Computed values

formula & space group & case & functional & bulk modulus K [GPa] & observed \\
\hline
cubic As1 Pd1 S1 & No. 198 & - & GGA-PBEsol & 122 & - \\
hexagonal LaCl3 & - & - & GGA-PBE & 32 & bulk modulus = 30.1 GPa \\
rock-salt RbI & No. 225 & - & GGA-PBE & 9 & bulk modulus = 11.1 GPa (298 K, adiabatic) \\
cubic Al3 Ru4 Si1 & No. 229 & - & DFT-LDA & 249 & - \\
trigonal Be1 Hg1 Te3 Zn1 & No. 156 & - & PET-OMAD-S (machine-learned potential) & 47 & - \\
AlB2-type MgB2 & No. 191 & - & GGA-PBEsol & 152 & bulk modulus = 155 GPa (hexagonal MgB2 (AlB2 type), powder, 300 K, synchrotron x-ray diffraction in diamond anvil cell) \\
Al3SbAs2 & I-4m2 & - & DFT-LDA & 68 & - \\
rhombohedral Ba2 Br1 Cu1 O2 & No. 166 & - & GGA-PBEsol & 46 & - \\
wurtzite AlN & No. 186 & (0001) in-plane biaxial strain of +3% & GGA-PBEsol & 168 & unstrained AlN (4-coordinated, P63mc): bulk modulus = 194 GPa \\
cubic ordered Ba0.25Sr0.75O & No. 221 & - & PET-OMAD-S (machine-learned potential) & 85 & - \\
tetragonal Ag1 F1 Sr1 Te1 & No. 129 & - & GGA-PBEsol & 54 & - \\
tetragonal Mo2 Ta1 & No. 139 & - & PET-OMAD-S (machine-learned potential) & 235 & - \\
cubic Ag1 Mo3 & No. 221 & - & MACE-MPA-0 (machine-learned potential) & 241 & - \\
cubic Mo3 Ti1 & No. 223 & - & EAM (force field) & 227 & - \\
cubic Ga2 Ir1 Li1 & No. 225 & - & DFT-LDA & 150 & - \\
marcasite-type RuP2 & No. 58 & - & DFT-LDA & 216 & - \\